At the DFT code (PBEsol) level, SiO2: α-quartz with 1 B added, and 1 O and 1 Si removed, in charge state −1, structure 8ff038 shows an E − E_start of -4.10 eV.
At the VASP (mBJ) level, 1 µm of Ga4AsP3, doped to 1e15 cm⁻³ (remark: an upper limit) shows a log10 of the tunneling current density at breakdown of -20 A/cm².
According to r2SCAN meta-GGA, Hf₆Co₇Ga₁₆ in Fm-3m, #225 has a formation energy from the elements of -0.37 eV/atom.
According to effective-mass theory with HSE06 parameters and dopant level, GaAs with 1.5×10¹⁴ cm⁻³ Ge at +0.4% strain (remark: the next with an even envelope) has a separation from the next energy level of 17.2 meV.
At the r²SCAN with independent particles and HSE06's gap, at 589 nm level, Mg₂Au₃PaO₆ in C2/m, #12 (gap: HSE06, wavelength: 589, thickness: 500) shows a refractive index n at 589 nm (below the direct band gap) of 2.51 and an optical birefringence at λ = 589 nm (provided ħω is below the direct bandgap) of 0.258.
According to r2SCAN meta-GGA, CuGaCl₄ in C222₁, #20 has a magnetic moment of 0.00 μB per atom.
At the r²SCAN+rVV10 level, Cs₂ZnS₂ in Ibam, #72 shows a magnetic moment of 0.00 μB per atom.
According to DFT (PBE), the F–Si–CH₂–Si(O)–NH₂ dimer under −1% strain has a strain and steric energy of 0.99 eV per dimer.
According to r2SCAN meta-GGA, MgZrIr₂Sb₂ in P-4m2, #115 has a formation energy from the elements of -0.74 eV/atom.
According to r²SCAN+rVV10, HfSnO₄ in Pmn2₁, #31 has a magnetic moment of 0.00 μB per atom.
According to PySCF (PBE-D3), CH3SeH on a Sn–Ge dimer of Si(100) at −1% strain has a binding energy of the molecularly adsorbed state of 0.722 eV, an Ea (H transfer) of 0.195 eV, a binding energy for dissociative adsorption of 1.89 eV and an energy of the intact adsorbate relative to the dissociated state of 1.17 eV.
According to our DFT code (r²SCAN), SnS with 10% SnSe, doped with 10^17 cm⁻³ Li, grown at 400 °C with anion share 1 has a log₁₀(p/cm⁻³) of 19.78.
At the an optimally tuned hybrid with spin-orbit coupling level, LiReO₂F₄ in P-42₁m, #113 shows a theoretical bandgap of 6.53 eV.
According to r²SCAN+rVV10, AuI in P42/ncm has an average volume per atom of 31.9 Å^3/atom. In the lab, it shows a volume of 32.48 Å³/atom (diffraction).
According to r²SCAN+rVV10, Cu2As4S3Cl2 in P21/m has a formation energy from the elements of -0.36 eV/atom.
At the r²SCAN+rVV10 level, LaAg₃O₆ in C2/m, #12 shows an average volume per atom of 14.3 Å^3/atom.
According to RPBE, the (10-12) surface of ThRhP in P63/mmc (remark: on (10−12), nearest to Rh) has a RPBE activation energy for CH₄ dissociation from the gas phase of 0.94 eV, a CH₄ dissociation TS energy (RPBE) of 0.94 eV and a DFT-RPBE energy of side-by-side CH₄ dissociation products of 0.06 eV.
According to DFT (PBE), the SrAg₂Si₂(112) surface in I4/mmm, #139 has a work function φ of 3.92 eV.
According to RPBE, the Th₂Ir₂Pb(010) surface in Cmmm, #65 has a non-dissociative N₂ adsorption energy with the RPBE functional of -0.14 eV.
According to r²SCAN+D4, GeTe (germanium telluride) in Pnma, #62 has a density ρ of 5.88 g/cc and an energy relative to the most stable decomposition products of 41 meV atom⁻¹. Experimentally, GeTe (R3m) has a density of 6.2 g/cm³.
According to r2SCAN meta-GGA, pyroxene-type BiGaO₃ has a formation energy from the elements of -1.69 eV/atom.
According to r²SCAN+rVV10, with faces that a learned potential relaxed and DFT didn't, ScHfSb in Cmcm, #63 has an E_form of a 5 nm particle from MLFF-relaxed slabs not re-relaxed in DFT of -0.548 eV/atom.
At the r2SCAN meta-GGA level, Tb5Ni2Pb in I4/mcm (remark: 4f moments left out; the magnetic order is undecided) shows a magnetic moment of 0.06 μB per atom.
According to VASP (PBEsol), ZnSe with 7% ZnS, doped with 10^16.89 cm⁻³ N, grown at 1000 °C with anion share 0.18 (remark: in holes, at the solubility limit) has a base-10 logarithm of the doping limit per cm³ of 18.11.
According to r2SCAN meta-GGA, Eu₂Pd₂In in C2/c, #15 has a density ρ of 8.69 g/cc, an energy relative to the most stable decomposition products of -16 meV atom⁻¹, a cohesive energy of 3.76 eV/atom and a DOS at the Fermi level of 0.65 per eV per atom.
According to r2SCAN meta-GGA, Co₂NiGa₃ in P-3m1, #164 has an energy relative to the most stable decomposition products of 22 meV atom⁻¹ and a DOS at the Fermi level of 0.31 per eV per atom.
According to an estimate of Eu²⁺'s light (r²SCAN+U ΔSCF and a learned potential's force constants), LiSrF3 in Pm-3m has an estimated Eu²⁺ emission bandwidth at 300 K of 180 meV.
At the DD-r²SCANH with spin-orbit coupling level, Bi2SiO5 in Cmc21 shows a theoretical bandgap of 4.49 eV.
According to r²SCAN+rVV10, KLi₂(OH)₃ in P2₁/m, #11 has an average volume per atom of 9.2 Å^3/atom.
At the HSE06+D3 level, TlInSe₂ (thallium indium diselenide) in I4/mcm, #140 shows a theoretical bandgap of 0.93 eV. In experiments on TlInSe2 (I4/mcm), the band gap is 1.2 eV (indirect).
At the r²SCAN+rVV10 level, LiBa2YSi2 in P-4m2 shows a density ρ of 3.99 g/cc, a cohesive energy of 3.89 eV/atom and a DOS at the Fermi level of 0.023 per eV per atom.
At the r2SCAN meta-GGA level, Na₂Hg₃S₄ in Pbca, #61 shows a magnetic moment of 0.00 μB per atom.